First-principles data

orthorhombic Ta-Ru-Ir-Co compound TaRuIrCo (Pmmm, #47), uniaxial [010] strain of +3.6%
functional: vdW-DF-cx
near-Fermi-level density of states (DOS, window half-width ≈ 0.2 eV): 0.903 states/eV per atom
mean Fermi velocity ⟨v_F⟩: 3.731 10⁵ m/s

monoclinic titanium molybdenum silicide TiMoSi2 (P21/m, #11), uniaxial [001] strain of -3.6%
functional: LDA
near-Fermi-level density of states (DOS, window half-width ≈ 0.2 eV): 0.438 states/eV per atom

orthorhombic Mg-Sc-Ta compound Mg2ScTa (Pmm2, #25), +2.4% (001) biaxial strain
functional: GGA-PBEsol
near-Fermi-level density of states (DOS, window half-width ≈ 0.2 eV): 0.907 states/eV per atom
energy relative to the unstrained structure: 7.297 meV atom⁻¹
mean biaxial stress (tension positive): 2.759 GPa

rhombohedral ordered Ta0.5Nb0.5C (R-3m, #166), uniaxial [0001] strain of +1.5%
functional: PW91
near-Fermi-level density of states (DOS, window half-width ≈ 0.2 eV): 0.339 states/eV per atom
mean Fermi velocity ⟨v_F⟩: 7.466 10⁵ m/s

hexagonal ordered Ta0.5Nb0.5Te2 (P-6m2, #187), +2% (0001) biaxial strain
functional: rev-vdW-DF2
near-Fermi-level density of states (DOS, window half-width ≈ 0.2 eV): 1.003 states/eV per atom
mean biaxial stress (tension positive): 2.282 GPa

rhombohedral titanium tantalum carbide TiTaC2 (R-3m, #166)
functional: optB88-vdW
near-Fermi-level density of states (DOS, window half-width ≈ 0.2 eV): 0.300 states/eV per atom
mean Fermi velocity ⟨v_F⟩: 6.709 10⁵ m/s

tetragonal ditantalum silicide (I4/mcm, #140)
functional: GGA-PBE
near-Fermi-level density of states (DOS, window half-width ≈ 0.2 eV): 0.567 states/eV per atom

trigonal aluminum zirconium nitride AlZrN2 (P-3m1, #164), in the AlMoN2 lattice
functional: GGA-PBEsol
near-Fermi-level density of states (DOS, window half-width ≈ 0.2 eV): 0.205 states/eV per atom
mean Fermi velocity ⟨v_F⟩: 7.876 10⁵ m/s

rhombohedral niobium titanium carbide NbTi3C4 (R-3m, #166)
functional: LDA
near-Fermi-level density of states (DOS, window half-width ≈ 0.2 eV): 0.247 states/eV per atom

Na2PbPBr (Cmmm)
functional: r²SCAN
remark: doubtful
near-Fermi-level density of states (DOS, window half-width ≈ 0.2 eV): 0.151 states/eV per atom

CoVSi2 (P4/mmm)
functional: LDA
near-Fermi-level density of states (DOS, window half-width ≈ 0.2 eV): 0.875 states/eV per atom
mean Fermi velocity ⟨v_F⟩: 1.962 10⁵ m/s

tetragonal bismuth antimonide (P4/mmm, #123), relaxed from Pm
functional: r²SCAN
near-Fermi-level density of states (DOS, window half-width ≈ 0.2 eV): 0.552 states/eV per atom
structural energy difference relative to the P4/mmm form: 0.00 meV atom⁻¹

WMoN2 (P-3m1)
functional: GGA-PBE
near-Fermi-level density of states (DOS, window half-width ≈ 0.2 eV): 0.450 states/eV per atom
mean Fermi velocity ⟨v_F⟩: 7.248 10⁵ m/s

monoclinic vanadium niobium sulfide VNbS4 (P2/m, #10)
functional: GGA-PBEsol
near-Fermi-level density of states (DOS, window half-width ≈ 0.2 eV): 0.663 states/eV per atom
spin polarization near E_F: 13.24 %
largest single-site spin moment (m_max): 0.713 μB
structural energy difference relative to the Cmmm form: -17.08 meV atom⁻¹

rhombohedral Co-Pd compound CoPd (R-3m, #166), at 1.5 GPa
functional: LDA
near-Fermi-level density of states (DOS, window half-width ≈ 0.2 eV): 1.087 states/eV per atom
mean Fermi velocity ⟨v_F⟩: 3.590 10⁵ m/s
spin polarization near E_F: -73.34 %
largest single-site spin moment (m_max): 1.913 μB
measured: CoPd (alloy, Fm-3m) at ambient pressure: ordered moment = 2 μB (for Co, neutron diffuse scattering)

monoclinic iridium gold gallium silicide Ir2Au2Ga3Si3 (Pm, #6)
functional: r²SCAN
near-Fermi-level density of states (DOS, window half-width ≈ 0.2 eV): 0.217 states/eV per atom